Simulation summary

| Formula | Space group | Case | experiment | Functional | Remark | Result |
|---|---|---|---|---|---|---|
| Pb₂ScSbO₆ | P4/mmm | uniaxial ε_[110] = -3%, ε⊥ = 0 | - | DFT (PBEsol) | - | directional harmonic mean hole mass ⟨1/mh*⟩⁻¹ 0.492 m_e; strain energy Es 12.65 meV per atom; uniaxial stress (tension positive) -10.23 GPa |
| zirconium disulphide | Pca2₁ | pressurized to 7.5 GPa | - | LAK | - | calculated minimum direct band gap 1.607 eV |
| Al₂CoRu | P4/mmm | strained +2.25% in shear between [110] and [001] | - | MACE-MPA-0 (machine-learned potential) | - | strain energy Es 2.348 meV per atom; σ_shear 2.643 GPa |
| CoNiB₂ | Pmn2₁ | - | - | DFT (PBEsol) | - | volume per atom 7.7 Å3/atom |
| Al₃Cu₃Co | R3m | ε_biax = +2.4% in the (0001) plane | - | DFT (PBEsol) | - | lattice strain Δd/d0 of the (0001) planes -1.325 % |
| La₂RuBiO₆ | R3 | - | - | vdW-DF-C09 | doubtful: it relaxed to a cell whose proportions differ from the given one's by over 8% | net magnetic moment μ 0.10 Bohr magnetons per atom |
| Zr₅CO₄ | R3̄m | pressurized to 6 GPa | - | DFT (PBEsol) | - | a-axis length 3.233 Å; lattice parameter c 38.60 Å; density 7.586 g cm⁻³; average distance from each atom to its closest neighbor 2.248 Å; mean O-site bond distance (CN = 6) 2.273 Å |
| ZnMgO₂ | Cm | under uniaxial strain of +4.5% in the [010] direction | - | DFT (PBE) | - | directional harmonic mean hole mass ⟨1/mh*⟩⁻¹ 1.101 m_e; strain energy Es 8.210 meV per atom; uniaxial stress (tension positive) 4.687 GPa |
| Sc2AlBiO6 | R3 | +2% biaxial strain in the (0001) plane | - | HSEsol | - | calculated minimum direct band gap 3.699 eV |
| Li₆S₂HI | C2 | ε_biax = -1.5% in the (001) plane | - | DFT (PBEsol) | - | CBM effective mass 0.45 m_e |
| GeSi₅N₈ | I4̄ | ε_biax = -1% in the (110) plane | - | GLLB-SC | - | CBM effective mass 0.69 m_e |
| Ge3Si3N8 | Cc | - | - | DFT (PBEsol) | - | formation energy -0.71 eV per atom |
| layered lithium niobite | - | ε_biax = +1% in the (112̄0) plane | unstrained LiNbO2 (P63/mmc): volume 9.66 Å³/atom (diffraction) | DFT (PBEsol) | - | volume per atom 9.6 Å3/atom |
| SbF3 | Fm-3m | - | SbF3 (Ama2): formation enthalpy -916 kJ/mol (298 K) | SevenNet-l3i5 (machine-learned potential) | - | formation energy -1.95 eV per atom |
| K2ReF4Cl2 | P4/mmm | at 6 GPa | - | DFT (PBE) | - | DOS within ~0.2 eV of EF 0.404 states/eV per atom; spin polarization ratio near the Fermi energy -9.91 %; largest atomic spin magnetic moment 2.001 μB |
| Ba₂NF | P3̄m1 | ε_biax = +3% in the (0001) plane | - | DFT (PBE) | - | calculated Eg 1.35 eV |
| Sn₅GeSi₄ | R3m | +2% (112̄0) biaxial strain, out-of-plane dimension fixed | - | DFT (PBE) | - | DOS within ~0.2 eV of EF 0.176 states/eV per atom |
| strontium diiodide | Fm3̄m | +3% (001) biaxial strain, out-of-plane dimension fixed | - | r2SCAN meta-GGA | - | directional harmonic mean hole mass ⟨1/mh*⟩⁻¹ 0.659 m_e; strain energy Es 13.41 meV per atom; mean biaxial stress (tension positive) 1.589 GPa |
| MnBaAsCl | Cm | ε_biax = +2.4% in the (001) plane | - | DFT-LDA | - | largest atomic spin magnetic moment 3.919 μB |
| B2 iron monosilicide | - | - | bulk modulus 225 GPa (powder, experimental equation of state to 67 GPa) | SevenNet-l3i5 (machine-learned potential) | - | K0 228 GPa |
| L12 PdNi3 | Pm-3m | - | - | WC | - | volume per atom 11.6 Å3/atom |
| GaInCu₂O₄ | P3̄m1 | under uniaxial strain of +0.5% in the [0001] direction | - | DFT (PBEsol) | - | a-axis length 3.131 Å; lattice parameter c 11.60 Å; density 6.332 g cm⁻³; average distance from each atom to its closest neighbor 1.904 Å; shortest O–neighbor distance in the first coordination shell 1.838 Å; longest O–neighbour distance in the first coordination sphere 2.047 Å |
| Ni₂Ir₄Fe₃Si₃ | P3̄m1 | - | - | DFT (PBE) | doubtful: the average over energy may be far from the value at the Fermi level itself, and can even change the other way | DOS within ~0.4 eV of EF 0.792 states/eV per atom |
| GeSi₉ | Cm | - | - | PET-MAD-S 1.6 (machine-learned potential) | - | Debye temperature from elastic constants 547.2 K |